We ran HSE06 on the (10-10) Pt3B2 surface (No. 167) (6.8 Å thin film) and found that its density of states N(E) averaged over approximately E_F ± 0.2 eV is 0.322 states/eV per atom.
When Co on the Pt site (site 4 of 4) in V2Pt9Au (No. 123) (sublattice concentration 1/18) is calculated with PET-OMat-S (machine-learned potential), the substitutional energy is 0.28 eV.
When SrSiAs2O8 (No. 12) is calculated with PBEsol (remark: without LO-TO splitting), the maximum zone-center phonon frequency (no LO-TO splitting) is 931 1/cm.
When Te substituting for Se (next to 3 Cd and 1 Hg) in Cd2Hg2SSe3 (R3m) (1 in 12) is calculated with r²SCAN+D3(BJ), the calculated energy gap between occupied and unoccupied states is 0.000 eV.
When the (001) surface of HfGaAl (P4/nmm) (20.9 Å film) is calculated with optB88-vdW (remark: doubtful: it includes the strain energy of another functional's geometry), the γ_surf is 1.54 J/m².
When Mg substituting for Zn in Ti2Ir2Co2ZnIn (P-4m2) (1 in 4) is calculated with r2SCAN, the unit-cell parameter a is 4.321 Å, the cell length c is 6.127 Å, the mean dopant–neighbour distance over the 8 closest atoms is 2.631 Å and the relative change in volume per atom is 0.608 %.
We ran PBEsol on a neutral Sb-on-Cu antisite in Ti5CuSb2 (C2/c) (32-atom cell) and found that its density of states N(E) averaged over approximately E_F ± 0.4 eV is 1.053 states/eV per atom.
We ran SOGGA on the (100) surface of Na2TlPS4 (I-42m) (7.0 Å film) and found that its conduction band minimum below the vacuum level is 3.22 eV.
We ran HSE06@PBE on tin(IV) sulfide (SnS2) (No. 227) and found that its calculated minimum direct energy gap is 2.152 eV. As measured, SnS2 (P-3m1) has a smallest direct gap of 2.88 eV (optical measurement).
When a sheet of beta-TeI (C2/m) (2 layers) is calculated with rev-vdW-DF2, the conduction band minimum below the vacuum level is 5.03 eV.
We ran PBEsol on GeC2Sn3Si2 (P1) and found that its mixing enthalpy with respect to Cm Ge3Sn3Si2 and Cm C3Sn3Si2 is 20.79 meV atom⁻¹.
When Pd2CuIn4 (No. 166) is calculated with SevenNet-l3i5 (machine-learned potential), the Voigt–Reuss–Hill shear modulus is 9.41 GPa, the Hill-averaged Young's modulus is 26.96 GPa, the elastic modulus C11 is 73.43 GPa, the elastic modulus C12 is 63.28 GPa, the elastic modulus C13 is 58.86 GPa and the elastic modulus C33 is 100.5 GPa.
We ran PBEsol on a (10-10)-oriented film of IrPt2 (thickness ≈ 12 Å, indexed as {211} in the underlying cubic cell) and found that its density of states N(E) averaged over approximately E_F ± 0.2 eV is 1.540 states/eV per atom.
We ran optPBE-vdW on Fe8Pt (I4/mmm) and found that its density of states N(E) averaged over approximately E_F ± 0.4 eV is 0.874 states/eV per atom, its degree of spin polarisation around E_F is -8.50 % and its highest spin magnetic moment among all atomic sites is 2.568 μB.
We ran r2SCAN on a neutral Pd vacancy (site 2 of 4) in Hf2ZrPd9 (P4/mmm) (24-atom cell) and found that its average nearest-neighbor outward relaxation at the defect site is -0.026 Å and its maximum host-atom displacement is 0.057 Å.
When MgAlScCd (No. 139) is calculated with r2SCAN, the density of states N(E) averaged over approximately E_F ± 0.4 eV is 0.406 states/eV per atom.
We ran PBEsol on ScZrBi (P4/nmm) and found that its density of states N(E) averaged over approximately E_F ± 0.2 eV is 0.920 states/eV per atom, its Voigt–Reuss–Hill shear modulus is 29.11 GPa, its Hill-averaged Young's modulus is 78.27 GPa, its elastic modulus C11 is 97.19 GPa, its elastic modulus C12 is 75.85 GPa and its elastic modulus C13 is 65.52 GPa.
When a neutral Ga vacancy (next to 2 P and 2 Sb) in ordered In0.5Ga0.5P0.5Sb0.5 (No. 25) (32-atom host supercell, chemical potentials taken from the elemental phases) is calculated with r²SCAN+SOC (remark: doubtful: it includes the strain energy of another functional's geometry), the energy of formation is 2.48 eV.
We ran rev-vdW-DF2 on Cd on the Zn site in W2Ir3Zn (No. 123) (sublattice concentration 1/4) (remark: doubtful: it includes the strain energy of another functional's geometry) and found that its substitutional energy is 0.97 eV.
When AuCu2Ag (No. 123) is calculated with PBEsol, the density of states N(E) averaged over approximately E_F ± 0.4 eV is 0.285 states/eV per atom.
When Cs2LiSb (No. 63) is calculated with r2SCAN, the calculated E_gap is 1.34 eV.
When Mg2MnNi3 (No. 194) is calculated with PET-OMat-S (machine-learned potential), the elastic modulus C44 is 46.42 GPa, the polycrystalline Poisson's ratio ν (Hill average) is 0.214, the polycrystalline longitudinal sound velocity is 5.402 km s⁻¹, the transverse wave speed c_T in a polycrystalline solid is 3.259 km s⁻¹ and the Debye temperature from elastic wave velocities is 449.9 K.
We ran r²SCAN+rVV10 on Ge2SbTe2Se (No. 6) and found that its formation energy from the elements is -0.04 eV atom⁻¹.
When Se on the P site (next to 6 Hf and 3 Os) in HfOsP (No. 157) (sublattice concentration 1/9) is calculated with HSE06 (remark: doubtful: it includes the strain energy of another functional's geometry), the substitutional energy is 2.02 eV.
When CoAg (No. 164) is calculated with PET-OMat-S (machine-learned potential), the B_0 is 123 GPa.
We ran optB88-vdW on a neutral La vacancy in MgLaSn (No. 129) (24-atom host supercell, chemical potentials taken from the elemental phases) (remark: doubtful: it includes the strain energy of another functional's geometry) and found that its energy of formation is 2.11 eV.
We ran HSE06 on Al substituting for As (4-fold site) in YCuAs2 (C2/m) (1 in 16) (remark: doubtful: the cells may differ in a second way, such as a distortion that only some of them made, so their differences needn't come from the stated change) and found that its substitutional energy is 2.39 eV.
When the (0001) TaSn2 surface (No. 181) (7.4 Å thin film) is calculated with HSEsol+SOC (remark: doubtful: it includes the strain energy of another functional's geometry), the γ_surf is 1.55 J/m².
When TiRh3 (P63/mmc) is calculated with r2SCAN, the density of states N(E) averaged over approximately E_F ± 0.2 eV is 0.782 states/eV per atom.
When the (110) Ba2CaSeO6 surface (No. 225) (5.8 Å thin film) is calculated with PBEsol, the conduction band minimum below the vacuum level is 2.99 eV.
We ran r²SCAN+rVV10 on W2Mo (Cmcm) and found that its calculated E_gap is 0.00 eV.
We ran LDA on a neutral interstitial H atom in GeSi5 (No. 21) (48-atom cell, Si-rich growth conditions) (remark: doubtful: it includes the strain energy of another functional's geometry) and found that its energy of formation is 1.17 eV.